Within DFT (r2SCAN), Cu4ICl3 [P-43m] is found to have a volume of 21.1 Å³ per atom.

SrNi2Ge2 [I4/mmm] was studied in DFT-LDA, where its density of states within about 0.2 eV of the Fermi level equals 0.629 states/eV per atom.

monoclinic CdZn3Se2Te2 [#6] (+1.2% biaxial strain in the (001) plane) was studied in DFT (r2SCAN), where its longest distance from Te to its first shell of neighbours equals 2.806 Å and its strain normal to the (001) plane equals -0.840 %.

Within PBE+rVV10L, tetragonal CuGaO2 [#123] is found to have a volume of 10.3 Å³ per atom. Experimentally, CuGaO2 (R-3m) has a volume of 11.32 Å³/atom (diffraction).

monoclinic HfTaSi3Ge [#8] was studied in DFT (r2SCAN), where its density equals 8.981 g/cm³, its mean distance to the nearest neighbour equals 2.547 Å, its lattice constant a equals 7.261 Å, its lattice constant b equals 7.253 Å, its lattice constant c equals 7.477 Å and its β of the conventional cell equals 104.1 °.

ZrTiO4 [P-4m2] was studied in DFT (PBE) (remark: doubtful: it includes the strain energy of another functional's geometry), where its energy of formation equals -3.10 eV per atom. In the lab, ZrTiO4 (Pbcn) shows a formation enthalpy of -2024.1 kJ/mol (298 K).

Within MACE-MPA-0 (machine-learned potential), K2SrC2O6 [R-3m] is found to have an energy of formation of -2.18 eV per atom.

trigonal Ga2AlN2Sb [#156] was studied in PET-MAD-S 1.6 (machine-learned potential), where its volume equals 16.1 Å³ per atom.

B2 NbRu [#221] was studied in PET-OMat-S (machine-learned potential) (remark: without LO-TO splitting), where its top optical phonon equals 130 cm⁻¹.

Within DFT (PBEsol), CoNi4Si10 [Immm] (+1.2% biaxial strain in the (001) plane) is found to have a density of states within about 0.4 eV of the Fermi level of 0.232 states/eV per atom, an energy relative to the unstrained cell of 3.291 meV/atom and a mean in-plane stress, positive in tension of 3.349 GPa.

Within DFT-LDA, rhombohedral Pb2SSe [#166] (remark: doubtful: it includes the strain energy of another functional's geometry) is found to have an energy relative to the Amm2 structure of -48.61 meV/atom.

Within hybrid DFT (HSE06), hexagonal Y2OTe2 [#187] (+2% uniaxial strain along [0001], other dimensions held) is found to have a computed band gap of 1.13 eV.

FeCo2Ni4Au [Pmm2] (+2% biaxial strain in the (100) plane) was studied in DFT (r2SCAN), where its net moment equals 1.16 μB per atom.

Within PET-OMat-S (machine-learned potential), monoclinic Fe5Co2Ni3 [#10] (-2% uniaxial strain along [010]) is found to have an energy relative to the unstrained cell of 2.164 meV/atom and a uniaxial stress, positive in tension of -3.466 GPa.

Within PET-MAD-S 1.6 (machine-learned potential), cubic Laves phase NbCo2 (+2% biaxial strain in the (001) plane) is found to have an energy relative to the unstrained cell of 9.316 meV/atom and a mean in-plane stress, positive in tension of 5.895 GPa.

tetragonal ZrSi4GeN8 [#82] (+0.8% biaxial strain in the (001) plane) was studied in DFT (r2SCAN), where its strain normal to the (001) plane equals -1.329 %.

orthorhombic TaNbC2 [#40] was studied in DFT (r2SCAN) (remark: doubtful: it includes the strain energy of another functional's geometry), where its energy relative to the P-6m2 order equals 0.160 meV/atom.

rhombohedral Sn2Si3C5 [#160] was studied in DFT-LDA (remark: doubtful: it includes the strain energy of another functional's geometry), where its energy of formation equals 0.69 eV per atom.

Within DFT (PBE), trigonal SrAl2Si2 [#164] (+1% uniaxial strain along [0001]) is found to have a volume of 23.0 Å³ per atom.

orthorhombic Cu2WS2Se2 [#42] (at 4 GPa) was studied in DFT-LDA, where its computed smallest direct gap equals 1.173 eV.

Within DFT-LDA, monoclinic InAl2AsSb2 [#8] is found to have a bulk modulus of 57 GPa.

Within DFT (PBE), NaAg2 [Fd-3m] (at 2.5 GPa) is found to have a volume of 20.6 Å³ per atom. Measurements on NaAg2 (Fd-3m) at ambient pressure find a volume of 20.72 Å³/atom (diffraction).

cubic InAs [#225] (on the lattice of InSb) was studied in DFT (PBE), where its density of states within about 0.2 eV of the Fermi level equals 0.747 states/eV per atom and its mean Fermi velocity equals 7.271 10⁵ m/s.

Within DFT (PBEsol), Heusler MnRu2Si (remark: not the ground state) is found to have a volume of 12.5 Å³ per atom.